First-principles data

Compound, Space group, Method, Remark, Volume per atom [Å³/atom], observed
O3Tl4, P21/m, rev-vdW-DF2, -, 19.9, -
Ge5HfN4O6, Cm, MACE-MPA-0+D3(BJ) (machine-learned potential), -, 11.5, -
Ru2NiPt3Al6, Cm, DFT (PBEsol), -, 13.4, -
NiPdSi2, Pmn21, DFT (PBEsol), -, 13.3, -
GePt2Si, Pmn21, PET-OMAD-S (machine-learned potential), -, 15.5, -
InNa5S2Se2, P21, DFT (PBEsol), -, 24.5, -
BrCl5Rb2Tl2, I4mm, DFT (PBEsol), -, 34.8, -
BiSbTe3, R3m, PET-MAD-S 1.6+D3(BJ) (machine-learned potential), -, 33.9, -
Ca2O6SnTi, R3, DFT (r2SCAN), -, 12.8, -
Fe, Fm-3m, DFT (PBEsol), doubtful, 9.9, volume 11.58 Å³/atom (diffraction)
AlB2Mn2 MAB phase, Cmmm, DFT (PBE), -, 9.1, volume 9.35 Å³/atom (diffraction)
Ge2HfN4O2Si, P1, DFT (PBE), -, 15.3, -
As2GaIn2P, P3m1, MACE-MPA-0 (machine-learned potential), -, 26.7, -
MgTa2O6, Pmn21, PET-MAD-S 1.6+D3(BJ) (machine-learned potential), -, 11.6, MgTa2O6 (P42/mnm): volume 11.38 Å³/atom (diffraction)
C4Ge3Si, P-43m, GFN1-xTB (tight binding), -, 12.1, -
Nb2SnV, Ama2, DFT (PBE), -, 17.7, -